Calculated properties

Crystal	Symmetry	System	measured	Theory	Remark	Result
Hf2Zr2C2SO	P2/m, #10	-	-	vdW-DF2	-	calculated E_gap 0.00 eV
Ca2SiTe2Se2	Cmmm, #65	-	-	r²SCAN	-	atomic volume 31.0 Å^3/atom
GaBPAs	R3m, #160	tin on the gallium site, biaxially strained by -1.2% in the ordered crystal's own (0001) plane, 1 out of 7	-	PET-MAD-S 1.6 (machine-learned potential)	-	substitutional energy 1.49 eV
IrRhAl4(010) surface	C2/m, #12	3.6 Å thick	-	PBEsol	-	work function Φ 3.89 eV
2H-NbS2	P63/mmc	V substituting for Nb, 1 in 8	-	PBEsol	-	electronic DOS in a window of about ±0.4 eV centered on the Fermi energy 0.659 states/eV per atom; spin polarization around the Fermi energy -3.96 %; max. atomic spin moment ms 1.400 μ_B
Rh3Cu(11-20) surface	R-3m, #166	8.0 Å thick	-	r²SCAN+SOC	-	electronic DOS in a window of about ±0.2 eV centered on the Fermi energy 1.286 states/eV per atom
PrMnSi	P4/nmm, #129	-	PrMnSi (Pmmn): ordered moment 2.86 μB (for Mn, 2 K, neutron powder diffraction)	r²SCAN	-	electronic DOS in a window of about ±0.2 eV centered on the Fermi energy 1.088 states/eV per atom; spin polarization around the Fermi energy 20.77 %; max. atomic spin moment ms 3.744 μ_B
W2IrRh(100) surface	I4/mmm, #139	9.7 Å thick	-	PBEsol	-	electronic DOS in a window of about ±0.2 eV centered on the Fermi energy 0.797 states/eV per atom
PbSn2Te3(010) surface	Immm, #71	15.9 Å thick	-	SCAN+rVV10	-	electron affinity χ 3.83 eV
HfTi2Al2(100) surface	P4/mbm, #127	3.7 Å thick	-	r²SCAN	-	nearest-neighbor distance averaged over all atoms 2.753 Å; distance between the top and bottom atomic planes of the slab 2.179 Å; smallest interatomic separation 2.686 Å
MgPbSnSe3(11-20) surface	P3m1, #156	8.3 Å thick	-	HSE06	-	calculated E_gap 1.93 eV
In5Ga2AsSb6	Cm	Sn substituting for Sb (site 4 of 6), 16.7% Sn	-	PBEsol	-	calculated E_gap (HOMO-LUMO) 0.000 eV
Co4InSe8	I-4m2, #119	sulfur on the selenium site (3-fold site), 1/16 substitution	-	LDA	doubtful: it includes the strain energy of another functional's geometry	substitutional energy -0.35 eV
IrSiTe(100) surface	P21/c, #14	17.3 Å thick	-	r²SCAN	-	calculated direct gap Eg,dir 0.846 eV
GaAl7P8	P3m1	neutral Al-on-Ga antisite, 64-atom cell	-	r²SCAN	-	mean outward NN displacement Δr around the defect 0.001 Å; maximum change in position of a host atom 0.002 Å
ZrTi2C3	I4/mmm, #139	boron on the carbon site (next to 2 Ti and 4 Zr), 1/15 substitution	-	PBEsol	-	substitutional energy 1.23 eV
Sn5C3Ge2	P3m1, #156	neutral germanium vacancy defect (site 1 of 2), 30-atom host supercell	-	r²SCAN	-	mean outward NN displacement Δr around the defect -0.364 Å; maximum change in position of a host atom 0.399 Å
RhPtCuAl	F-43m, #216	gallium on the platinum site, 1/8 substitution	-	TM	-	electronic DOS in a window of about ±0.4 eV centered on the Fermi energy 0.301 states/eV per atom
La5NiTe2(100) surface	Pbam, #55	4.0 Å thick	-	HISS	-	work function Φ 2.67 eV
Ga5Al2As7	Imm2, #44	silicon on the gallium site (site 3 of 3), 1/10 substitution	-	r²SCAN+rVV10	doubtful	substitutional energy 1.70 eV
Ga7AlTe4Se4	P3m1, #156	-	-	CAM-B3LYP	-	calculated widest band gap in the vicinity of the Fermi level 3.191 eV; calculated E_gap (HOMO-LUMO) 3.191 eV
ordered Sn0.75Ge0.25O2	Pmmm, #47	nitrogen on the oxygen site (site 4 of 4), 1/16 substitution	-	r²SCAN	-	a 3.142 Å; lattice parameter b 6.609 Å; lattice parameter c 6.699 Å; mean distance between the dopant and its 3 nearest neighbours 2.070 Å; change in average atomic volume 1.039 %
LaNiSb2	P4/nmm, #129	aluminum on the nickel site, Al doping level: 25%	-	LAK	-	electronic DOS in a window of about ±0.4 eV centered on the Fermi energy 0.518 states/eV per atom
YRuGa3	Pm-3m, #221	lead on the gallium site (14-fold site), 1/18 substitution	-	r²SCAN	-	a 6.412 Å; mean distance between the dopant and its 14 nearest neighbours 3.264 Å; change in average atomic volume 1.105 %